Calculated properties

Cu2 Rb1 Te4 V1 (space group Ama2, #40), temperature: 300, bands: hse06, carriers: electrons, doping: 19; strained cells' levels (r2SCAN, without spin-orbit coupling); deformation potential Ξ of the conduction band 0.4 eV
V2BrClF4 (space group P21/m); r2SCAN+U+rVV10; calculated density 3.51 g/cm3; energy above the convex hull of competing phases 34 meV per atom
MoSi2-type Zr2Pd; DFT-r2SCAN; cell volume per atom 20 Å³ per atom; vs experiment: volume 19.87 Å³/atom (diffraction)
BaGa4O7 (space group C2/c); DFT-r2SCAN; highest principal lattice thermal conductivity (LTC) at 300 K from an r2SCAN phonon BTE calculation 6.18 W/mK
Sb2 Te3 (space group P-3m1, #164), temperature: 300; r2SCAN+rVV10; highest principal lattice thermal conductivity (LTC) at 300 K from an r2SCAN phonon BTE calculation 2.27 W/mK; average LTC at 300 K excluding isotope scattering, from r2SCAN Boltzmann transport calculations 1.70 W/mK; four-phonon contribution to the total scattering rate of heat-carrying phonons at 300 K (BTE, r2SCAN) 8.6 %; κ-weighted median phonon MFP (r2SCAN, BTE, 300 K) 19.8 nm; lattice thermal conductivity along the a axis at 300 K from the Boltzmann transport equation with r2SCAN 2.27 W/mK; lattice thermal conductivity along the b axis at 300 K (BTE, r2SCAN) 2.27 W/mK; vs experiment: Sb2 Te3 (R-3m): thermal conductivity 4 W/(m K) (in the basal plane, bulk, approximate)
SnBi3Sb6 (space group R-3m); r2SCAN+rVV10; total magnetic moment per atom 0.0 μ_B/atom
Al10 Co1 Ga2 Sc2 (space group P4/mmm, #123); DFT-PBEsol; cell volume per atom 16 Å³ per atom
Ce1 Li2 P2 (space group P-3m1, #164), temperature: 300, grain: 50; Boltzmann equation in r2SCAN+rVV10; average lattice thermal conductivity at 300 K from the Boltzmann transport equation with r2SCAN 10.67 W/mK; worst-direction phonon thermal conductivity kph at 300 K (Boltzmann transport, r2SCAN) 7.94 W/mK; highest-to-lowest directional ratio of lattice thermal conductivity κl at 300 K obtained by solving the BTE with r2SCAN force constants 1.52; average phonon linewidth-to-frequency ratio at 300 K from the Boltzmann transport equation with r2SCAN 1.13 %; proportion of κL due to wave-like phonon tunnelling at 300 K (Boltzmann equation, r2SCAN) 0.83 %; average κ_lat (r2SCAN+vdW, 300 K, grain size 50 nm) 4.5 W/mK
Ba3 O5 Si1 (space group I4/mcm, #140), (301) surface; DFT-r2SCAN (remark: may be polar); surface energy per unit area 0.9 J m-2
Cu2ZnTiS4 (space group I-4), temperature: 300, bands: hse06, doping: 19; Boltzmann transport at a constant relaxation time (r2SCAN's bands fitted to HSE06's, with spin-orbit coupling); Seebeck coefficient at 300 K and an electron concentration of 10¹⁹ cm⁻³ in the constant relaxation time approximation -282 uV/K; electron conductivity effective mass at 300 K and a carrier concentration of 10¹⁹ cm⁻³ 0.88 m₀; complexity factor at 300 K under 10¹⁹ cm⁻³ electron doping 1.0; (S²σ)_max for electron doping (CRTA, τ = 10 fs, T = 300 K) 4.0 μW/(cm K²); peak thermoelectric power factor (PF) for electrons along the most favorable axis at 300 K with a constant relaxation time of 10 fs 6.4 μW/(cm K²); n-type PF_best/PF_worst at 300 K and the optimal doping for the best axis 2.3
Cd1 Ge1 Li3 P3 (space group Cc, #9), (001) surface; DFT-r2SCAN (remark: may be polar); surface energy per unit area 0.7 J m-2
NaLi2ErO3 (space group P21/c); DFT-r2SCAN; B0 105 GPa